Simulation summary

When ScIr₆AsP₃ (P-6, no. 174) is calculated with PBE, the ΔH_f is -0.5 eV per atom.

When Ag₂MnSn (Fm-3m, no. 225) (on the lattice of Ni2MnSn) is calculated with WC, the density of electronic states g(E) within roughly 0.2 eV on either side of the Fermi level is 0.389 states/eV per atom, the average v_F is 6.334 10⁵ m/s, the spin polarization near the Fermi level is -36.02 % and the highest spin moment of any atom is 3.529 Bohr magnetons.

When HfCl4 (P2/c) (+1% uniaxial strain along [001], other dimensions held) is calculated with PET-OMAD-S+D3(BJ) (machine-learned potential), the strain energy E_s is 0.335 meV per atom and the longitudinal stress in uniaxial tension (+) or compression (−) is 0.413 GPa.

When CsCl-type TlI is calculated with B3LYP, the calculated E_g^dir is 3.232 eV. As measured, TlI (Cmcm) has a band gap of 2.8 eV.

When Ge₂SiN₄ (Cc, no. 9) (at 8 GPa) is calculated with PBEsol, the electron effective mass is 0.34 m_e.

We ran rev-vdW-DF2 on ScNbN₂Cl₂ (P-6m2, no. 187) (remark: without LO-TO splitting) and found that its highest optical phonon frequency at Γ is 686 1/cm.

We ran RPBE on WMo₇ (P2/m, no. 10) (+3.6% shear strain between [001] and [010]) and found that its calculated bandgap energy is 0.0 eV.

We ran HSE06 on CdZn4Se5 (I-4m2) and found that its calculated E_g^dir is 2.015 eV. Experimentally, Cd0.2Zn0.8Se (alloy, zincblende, F-43m) has a band gap of 2.37 eV (film, 300 K, spectroscopic ellipsometry).

We ran PBE on zabuyelite (Li₂CO₃) (-1.5% biaxial strain in the (100) plane) and found that its strain energy E_s is 1.749 meV per atom and its average of the two in-plane principal stresses (tension taken as positive) is -1.482 GPa.

We ran PBEsol on InBP₂ (P3m1, no. 156) and found that its density of electronic states g(E) within roughly 0.4 eV on either side of the Fermi level is 0.107 states/eV per atom.

We ran LDA on WReS₃Se (P3m1, no. 156) and found that its density of electronic states g(E) within roughly 0.2 eV on either side of the Fermi level is 0.585 states/eV per atom and its highest spin moment of any atom is 0.000 Bohr magnetons.

We ran MACE-MPA-0 (machine-learned potential) on Ge₃Se₂O₄ (C2, no. 5) and found that its lowest Γ-point phonon frequency excluding acoustic modes (imaginary reported as negative) is -81.09 1/cm.

We ran LDA on W3ReS8 (P-6m2) (at 1.5 GPa) and found that its density of electronic states g(E) within roughly 0.4 eV on either side of the Fermi level is 0.247 states/eV per atom.

When SnPtS₂Se₂ (P3m1, no. 156) (+3.38% shear strain between [11-20] and [0001]) is calculated with optB88-vdW (remark: doubtful: the gap is so narrow that the bands may be crossed or inverted), the calculated bandgap energy is 0.1 eV.

We ran vdW-DF2 on NbSbCl (P3m1, no. 156) and found that its V/N is 26 Å^3/atom.

When LaSb₂FeO₆ (R3, no. 146) (at 2.5 GPa) is calculated with PBE, the calculated bandgap energy is 1.0 eV.